Computed values

formula; symmetry; case; measured; theory; remark; calculated band gap [eV]
GaN; P6_3/mmc, No. 194; -; GaN (hexagonal, P63mc): band gap 3.4 eV; PBE0@PBE; -; 3.2
C5Hf2Nb2Ti; I4mm, No. 107; at 4 GPa; -; PBE; -; 0.0
AlGaO3; Cm, No. 8; +1% biaxial strain in the (001) plane; AlGaO3 (alloy, R-3c): band gap 6.45 eV (film, XPS energy-loss onset); PBEsol; -; 3.1
AgMgPbZn; F-43m, No. 216; -; -; PBE; -; 0.0
Al5InO12W; P1, No. 1; -; -; PBEsol; -; 2.9
AlGa2P3; I-4m2, No. 119; at 2 GPa; -; GW (G0W0@PBE); -; 2.2
WCSe; -; sheet; -; PBE; -; 0.0
moissanite-6H (CSi); -; -1.6% biaxial strain in the (0001) plane; unstrained CSi (6H, P63mc): band gap 3.0 eV (UV-Vis-NIR transmission); mBJ; -; 2.9
TiIrO3; R3c; -; -; SCAN; -; 0.0
AlLa2O6Y; R-3, No. 148; -; -; rSCAN; -; 5.1
Na3SbS4; I-43m; at 1 GPa; -; GLLB-SC; -; 3.7
Co6MoNb; P-6m2, No. 187; -3.6% uniaxial strain along [11-20]; -; LDA (VWN); -; 0.0
BiO6Pb2Ta; Pmm2, No. 25; at 3 GPa; -; HSE06@PBE; -; 2.1
ordered Sc0.8Ga0.2N; R-3m, No. 166; -; -; PBE; -; 0.4
thortveitite-type As2Cd2O7; C2/m, No. 12; -; -; HSE06; -; 3.6
Si5Sn; P3m1, No. 156; -; -; GW (G0W0@PBE); doubtful: the step to a band edge, which was taken from another method's bands, may not hold here; 0.5